Computed values

According to r²SCAN, Sr2BiSbO6 [P21/c, No. 14] has an effective mass of electrons of 0.48 m_0.
At the r²SCAN level, BeSnF4 [C2221, No. 20] (remark: without LO-TO splitting) shows a maximum zone-center phonon frequency (no LO-TO splitting) of 899 cm⁻¹.
At the r²SCAN level, ThIrPt2 [P4/mmm, No. 123] shows an average volume per atom of 18.3 Å3/atom.
According to a learned potential, on a structure that the potential relaxed and DFT didn't, KBa2Ge2 [P4/mbm, No. 127] has a MLIP-relaxed volume (no DFT relaxation) of 36.14 Å3/atom, an energy of formation ΔEf from a machine-learned interatomic potential at the geometry optimized with that potential rather than DFT of -0.389 eV atom⁻¹ and a MLP-predicted formation energy with respect to competing phases for a structure relaxed by the MLP only, without DFT of 156 meV per atom.
Experimentally, Mg2SiO4 (Pnma) has a formation enthalpy of -2170.4 kJ/mol, or -3.2135 eV/atom (olivine, 298.15 K). According to HSE06, forsterite (Mg2SiO4) has a heat of formation of -2.93 eV atom⁻¹.
According to r²SCAN, NiSi3P4 [I-42m] has a coherence fraction κC/(κP + κC) at 300 K from r2SCAN BTE calculations of 0.0 %, a max/min LTC anisotropy at 300 K (DFT-r2SCAN + BTE) of 1.15, a minimum principal component of κph(300 K) from the BTE at the r²SCAN level of 41.98 W/m·K, a mean phonon Γ/ω at 300 K (r2SCAN BTE) of 0.4 %, a largest eigenvalue of κ_lat (r2SCAN, phonon BTE, T = 300 K) of 48.48 W/m·K and a phonon mean free path at 50% cumulative lattice thermal conductivity at 300 K (BTE, r2SCAN) of 225.8 nm.
According to r²SCAN, KZnAs [P63/mmc] (remark: without LO-TO splitting) has a maximum zone-center phonon frequency (no LO-TO splitting) of 241 cm⁻¹.
At the PBE level, CoBe12 [I4/mmm, No. 139] shows an average volume per atom of 8.1 Å3/atom.
When TeO2 (amorphous) is measured, the optical gap is 3.79 eV (bulk glass). According to PBEsol, TeO2 [P21/c, No. 14] has a calculated energy band gap of 2.28 eV.
According to HSE06, RbH2I2Br [Imm2, No. 44] has a calculated energy band gap of 5.51 eV.
According to r²SCAN, CaBC5 [C2, No. 5] has a heat of formation of -0.22 eV atom⁻¹.
When Th2Cu (I4/mcm) is measured, the volume is 26.00 Å³/atom (diffraction). At the r2SCAN+rVV10 level, Th2Cu [I4/mcm] shows an average volume per atom of 25.0 Å3/atom.
According to PBEsol, harmonic, Tb2GeTe [R-3m, No. 166] has a minimum PBEsol ω_opt at Γ (< 0 if imaginary) of 99 cm⁻¹, a GGA-PBEsol frequency of the top Gamma-point phonon excluding the LO shift of 179 cm⁻¹, a PBEsol frequency of the softest cell-doubling mode (negative values denote imaginary modes) of 54 cm⁻¹, a most negative phonon frequency (PBEsol, 0 if no imaginary modes) of 0 cm⁻¹, a maximum phonon frequency (PBEsol) of 192 cm⁻¹ and an average phonon frequency (PBEsol) of 119 cm⁻¹.
At the r2SCAN with the coupling to phonons level, LiAl2B4 [Immm, No. 71] shows a γ (r2SCAN) of 2.39 mJ/(mol K²).
According to r2SCAN+rVV10, SbF3 [P212121, No. 19] has a calculated minimum direct band gap of 5.24 eV.
According to r2SCAN+rVV10, CaLaIr4Be4 [P4/mmm] has an average volume per atom of 16.1 Å3/atom.
At the r²SCAN level, CaCuP [P63/mmc] shows a ρ of 4.07 g cm⁻³, an energy relative to competing phases of -133 meV per atom, a cohesive energy Ec of 4.13 eV atom⁻¹ and an electronic density of states at the Fermi level N(EF) of 0.03 per eV per atom.
At the Boltzmann equation in r2SCAN level, RbNa2AgO2 [Pnnm] shows a lattice thermal conductivity (κxx + κyy + κzz)/3 at 300 K (r2SCAN, BTE) of 1.98 W/m·K.
At the r²SCAN level, PtGaO2 [R-3m] shows a magnetic moment per atom of 0.00 μB/atom.
According to r2SCAN+rVV10, TlLuSe2 [R-3m, No. 166] has an effective mass of electrons of 0.82 m_0.
At the r²SCAN level, Y3Ru2Si3 [Cmcm] shows a magnetic moment per atom of 0.00 μB/atom.
According to HSE06+D3, Hg3HfCl6 [P-1, No. 2] has a calculated minimum direct band gap of 2.73 eV and a ρ of 6.28 g cm⁻³.
According to HSE06, RbSbF4 [P21/m, No. 11] has an average volume per atom of 21.0 Å3/atom.
According to r²SCAN, K4Mg4H3F9 [Pm-3n, No. 223] has a heat of formation of -2.76 eV atom⁻¹.
According to r2SCAN+D4, ScCO3(OH) [C2/m, No. 12] has a calculated energy band gap of 2.02 eV.
According to r2SCAN+rVV10, alpha-RbN3 has a static dielectric constant κ of 4.9.
Measurements on CdTe (F-43m) find a highest zone-centre phonon of 141 cm⁻¹ (Raman scattering). According to r²SCAN, wurtzite CdTe [P63mc, No. 186] (remark: without LO-TO splitting) has a maximum zone-center phonon frequency (no LO-TO splitting) of 142 cm⁻¹.
According to optB86b-vdW, CsNa2Ag3P2 [R-3m, No. 166] has a heat of formation of -0.31 eV atom⁻¹.
According to r²SCAN, melilite-type Eu2MgSi2O7 has a heat of formation of -3.19 eV atom⁻¹.
At the r²SCAN level, Th2Ir3Al9 [Cmcm] shows a ρ of 8.89 g cm⁻³, an energy relative to competing phases of -118 meV per atom, a cohesive energy Ec of 5.58 eV atom⁻¹ and an electronic density of states at the Fermi level N(EF) of 0.02 per eV per atom.
According to r²SCAN, KAgSe [P4/nmm, No. 129] has a static dielectric constant used in the polaron calculation of 13.2.
As measured, InP (F-43m) has a volume of 25.27 Å³/atom (diffraction). At the HSE06 level, InP shows an average volume per atom of 25.7 Å3/atom.